crystal & symmetry & system & method & remark & result & lab value \\
\hline
HgTe & P3221 & - & r2SCAN meta-GGA & - & lowest zone-center optical phonon frequency (negative if imaginary) 19.59 cm⁻¹ & - \\
InAlN2 & Pna21 & - & HSE06@PBE & - & calculated direct band gap 2.729 eV & Al0.5In0.5N (alloy, wurtzite, P63mc): optical gap = 2.56 eV (film, sputtered on sapphire, degenerate n-type 10^20-10^21 cm-3, Burstein-Moss shifted) \\
ordered Ni2Ge0.25Si0.75 & Pm & [001] axis strained uniaxially by -3.6% & DFT (PBEsol) & - & calculated E_gap 0.0 eV & - \\
fluorite-type Al2Cu & - & - & rev-vdW-DF2 & - & heat of formation -0.2 eV atom⁻¹ & Al2Cu (I4/mcm): formation enthalpy = -9.75 kcal/mol (298 K) \\
B2 MgAu & Pm-3m & biaxially strained by -3% in the (111) plane & DFT (PBE) & - & unit-cell edge length a 3.264 angstrom; ρ_calc 10.59 g/cm³; mean nearest-neighbour distance 2.792 angstrom; smallest first-neighbour distance of gold 2.792 angstrom; distance from gold to the furthest atom in its first coordination sphere 2.927 angstrom; lattice strain perpendicular to the (111) planes 2.323 % & unstrained MgAu (cP2, Pm-3m): a = 3.27 Å \\
HfGeSi2O8 & Pmmm & [100] axis strained uniaxially by +1.2% & PET-OMAD-S (machine-learned potential) & - & volume 10 Å³ per atom & - \\
CuO & P42/mmc & +2.4% uniaxial strain along [001] & DFT-LDA & - & volume 11 Å³ per atom & unstrained CuO (C2/c): volume = 10.13 Å³/atom (diffraction) \\
chalcopyrite MgSiN2 & - & - & DFT-LDA & - & me* 0.42 mₑ & - \\
InGa2P3 & Imm2 & biaxially strained by +2% in the (001) plane & PET-MAD-S 1.6 (machine-learned potential) & - & volume 22 Å³ per atom & - \\
CoNi3B2 & C2 & -3.6% biaxial strain in the (100) plane & DFT (PBE) & - & volume 8 Å³ per atom & - \\
B6N5P & P-6m2 & - & MACE-MPA-0+D3(BJ) (machine-learned potential) & - & elastic stiffness c44 3.30 GPa; VRH Poisson's ratio 0.326 & - \\
Au2In6Sn & P-3m1 & +2.4% biaxial strain in the (0001) plane, other dimensions held & r2SCAN meta-GGA & doubtful & D(E) averaged from about 0.4 eV below to about 0.4 eV above EF 0.327 states/eV per atom; strain energy Es 11.13 meV atom⁻¹ & - \\